4H-SrMnO3 (P63/mmc): theory against experiment

Volume. Calculations give 11.52 Å³/atom with r²SCANh, 11.57 Å³/atom with DFT-HSE06, 11.56 Å³/atom with PBE0, 11.53 Å³/atom with r²SCAN+U+rVV10, 11.59 Å³/atom with DFT-r2SCAN, 11.67 Å³/atom with r²SCAN+U, 11.45 Å³/atom with r²SCAN+rVV10 and 11.85 Å³/atom with DFT-PBE. Experiment gives 11.64 Å³/atom (diffraction).

Néel temperature. Calculations give 159 K with r²SCAN+U+rVV10 fit to orders, Monte Carlo and 150 K with r²SCAN+U fit to orders, Monte Carlo. In the lab it is 278 K and 270 K (4H, three-dimensional order; dimer spins align below 350 K).

Bulk modulus. Calculations give 140 GPa with r²SCAN+U, 145 GPa with r²SCAN+U+rVV10 and 142 GPa with DFT-r2SCAN. Measurements give 136 GPa (4-layer polytype, powder, compression in nitrogen medium to 40 GPa) and 115.6 GPa (4-layer polytype, powder, synchrotron XRD in diamond anvil cell).